Sc2GeSe4 [P1], P1 order with 61% unlike pairs
functional: DFT-PBEsol
volume: 23 Å³/atom

triclinic C40H60N2O6 [P-1], at 4 GPa
functional: r2SCAN+D3(BJ)
remark: doubtful: the cell isn't fully relaxed
volume: 7 Å³/atom
experiment: C40H60N2O6 (P-1) at ambient pressure: volume = 8.25 Å³/atom (120 K, diffraction)

rhombohedral Sb2Se2Te [R-3m], -2% uniaxial strain along [11-20]
functional: HSE06+D3
volume: 28 Å³/atom
experiment: unstrained Sb2Se2Te (R3m): volume = 28.79 Å³/atom (diffraction)

tetragonal Dy2S2Te [I4/mmm]
functional: PET-OMat-S (machine-learned potential)
volume: 27 Å³/atom